First-principles data

Li2MgSnSe4 [Pmn21]; r2SCAN+rVV10; computed band gap 2.1 eV; vs measured: band gap = 2.62 eV (orthorhombic diamond-like, powder, 300 K, UV-vis-NIR diffuse reflectance)